Computed values

hybrid DFT (HSE06) run on MoN2 (P63/mmc), +1.6% uniaxial strain along [1-100] finished: calculated minimum direct energy gap = 1.526 eV
hybrid DFT (HSE06) run on tetragonal Fr5CuO2Po (#123), +1% uniaxial strain along [110] finished: calculated minimum direct energy gap = 1.312 eV
r²SCANh+SOC run on SnMoS4 (R3m) finished: calculated minimum direct energy gap = 1.413 eV
hybrid DFT (HSE06) run on trigonal KCu3S2 (#164) finished: calculated minimum direct energy gap = 2.668 eV; vs experiment: KCu3S2 (C2/m): band gap = 1.46 eV (powder, UV-vis absorption)
GLLB-SC run on KBiS2 (R3m), at 3 GPa finished: calculated minimum direct energy gap = 3.007 eV; vs experiment: KBiS2 (alloy, Fm-3m) at ambient pressure: band gap = 1.23 eV (diffuse reflectance)
hybrid DFT (HSE06) run on trigonal K3YV2O8 (#164), on the lattice of K3ScV2O8 finished: calculated minimum direct energy gap = 5.226 eV
hybrid DFT (HSE06) run on rhombohedral Ag2TlPBr6 (#148) finished: calculated minimum direct energy gap = 2.630 eV
hybrid DFT (HSE06) run on tetragonal LiIn2SbS2 (#119) finished: calculated minimum direct energy gap = 0.709 eV